Calculated properties

LaRbS2 (R-3m, rhombohedral), under biaxial strain of -2.4% in the (10-10) plane by r2SCAN => strain energy per atom 8.863 meV per atom, direction-averaged in-plane stress σ_ip (positive for tension) -1.972 GPa
C4HfMoTi2 (C2/m, monoclinic), +1.2% uniaxial strain parallel to [010] by PBEsol => density of states within about 0.2 eV of the Fermi energy 0.322 states/eV per atom, strain energy per atom 2.115 meV per atom, uniaxial stress (+ tensile, − compressive) 5.558 GPa
AgLi5O2S (P4/mmm, tetragonal) by MACE-MPA-0 (machine-learned potential) => bulk modulus B 56 GPa
ordered Sn2.5Ge0.5C2 (R3m, rhombohedral) by PET-OMAD-S (machine-learned potential) (remark: doubtful: it relaxed to a cell whose proportions differ from the given one's by over 8%) => minimum optical phonon frequency ω_min at the Γ point (imaginary modes negative) 39.96 cm⁻¹
AlRe2 (I4/mmm, tetragonal) by PBE => V/N 14 Å³ per atom
Al2Cu5Pt (R-3m, rhombohedral) by r2SCAN => V/N 13 Å³ per atom
GeSSe, sheet, on the lattice of SnSSe by HSEsol (remark: doubtful) => ionization energy 7.2 eV
calcite lutetium orthoborate (R-3c, rhombohedral), under biaxial strain of -2% in the (0001) plane by PBE+D3(BJ) => orientationally averaged effective hole mass (harmonic average) 1.302 m_0, strain energy per atom 8.213 meV per atom, direction-averaged in-plane stress σ_ip (positive for tension) -5.689 GPa
MoO3, sheet, +0.5% uniaxial strain in its plane, at right angles to a shortest lattice vector by PBE => ionization energy 8.5 eV
ordered Ga0.5Al0.5As0.5Sb0.5 (R3m, rhombohedral), under biaxial strain of +2.4% in the (0001) plane by PBEsol => unit-cell edge length a 4.289 Å, unit-cell edge length c 20.27 Å, ρ 4.526 g/cm^3, mean nearest-neighbour distance 2.537 Å, shortest bond length from Ga to its first coordination sphere 2.579 Å, first-shell Ga bond distance (max.) 2.650 Å
Pb2HfSnO6 (I4mm) by HSE06@PBE => theoretical band gap 3.5 eV
kesterite Cu2ZnSnSe4 (I-4), -1% uniaxial strain along [110] by PET-OMAD-S (machine-learned potential) => strain energy per atom 0.502 meV per atom, uniaxial stress (+ tensile, − compressive) -0.693 GPa
WSn3Te8 (P-6m2) by rVV10 => ρ 6.911 g/cm^3, mean nearest-neighbour distance 3.029 Å, unit-cell edge length a 4.010 Å, unit-cell edge length c 26.93 Å, average distance from the Sn site to its 6 nearest neighbors 3.118 Å
SSeZr (C2/m, monoclinic), uniaxial [010] strain of +1.5%, laterally clamped by HSE06@PBE => theoretical band gap 1.3 eV; vs experimental value: SSeZr (P-3m1): band gap 1.46 eV (single crystal, n-type, approximate)
LaLuO3 (lanthanum lutetium oxide) (P3m1, trigonal), under biaxial strain of +1.2% in the (0001) plane by PBE+D3(BJ) => strain energy per atom 3.262 meV per atom, direction-averaged in-plane stress σ_ip (positive for tension) 3.055 GPa
BeS2Zn (P-6m2, hexagonal) by r2SCAN => theoretical lowest direct band-gap energy E_dir 2.679 eV
ordered SnZr0.5Hf0.5O3 (Pmm2, orthorhombic), keeping the Ge2ZrHfO6 lattice by r2SCAN (remark: doubtful) => orientationally averaged effective hole mass (harmonic average) 0.507 m_0
Al2InSb3 (P3m1, trigonal), at 1.5 gigapascals by PBEsol => V/N 30 Å³ per atom
IrPtSi (F-43m, cubic) by PET-OMat-S (machine-learned potential) => minimum optical phonon frequency ω_min at the Γ point (imaginary modes negative) 175.1 cm⁻¹
Mg3S3Se4Zn4 (Imm2, orthorhombic), under biaxial strain of -3% in the (001) plane by PBEsol => first-shell Mg bond distance (max.) 2.528 Å, out-of-plane strain normal to (001) 3.730 %
ordered Mg0.25Zn0.75S (Pmm2, orthorhombic) by AM05 => theoretical lowest direct band-gap energy E_dir 2.232 eV; vs experimental value: Mg0.25Zn0.75S (alloy, P63mc): band gap 3.95 eV (film, 300 K, optical transmission)
Mo5NbW (Fmm2, orthorhombic) by PBEsol => V/N 16 Å³ per atom
Cs2F6LiY (Fm-3m, cubic) by LDA => theoretical band gap 7.8 eV
ordered Sn0.5Si0.5O2 (Cmmm, orthorhombic), under biaxial strain of -0.5% in the (010) plane by PBEsol (remark: without LO-TO splitting) => ω_max(Γ) 838 cm⁻¹